Calculated properties

Compound  Symmetry  System  Functional  Result  measured
Bi2Ge3O9  P63/m  -  r2SCAN0  calculated largest gap near EF 5.720 eV; calculated gap between the highest occupied and lowest unoccupied levels 5.720 eV  -
Sn3PtS6Te2  Cm  -  HSE06  calculated largest gap near EF 0.525 eV; calculated gap between the highest occupied and lowest unoccupied levels 0.525 eV  -
orthorhombic MgSiN2  Pna21  Sb substituting for Mg, 1 in 8  LDA+U  calculated largest gap near EF 0.954 eV; calculated gap between the highest occupied and lowest unoccupied levels 0.000 eV  undoped MgSiN2 (wurtzite-type superstructure, orthorhombic, Pna21): band gap = 5.6 eV (powder, X-ray absorption and emission spectroscopy)
chalcopyrite ZnSnP2  I-42d  Zr substituting for Zn, 1 in 10  HISS  calculated largest gap near EF 1.100 eV; calculated gap between the highest occupied and lowest unoccupied levels 0.789 eV; total spin magnetic moment of the cell 2 Bohr magnetons; largest single-site spin moment (m_max) 0.850 Bohr magnetons  undoped ZnSnP2 (chalcopyrite, I-42d): band gap = 1.45 eV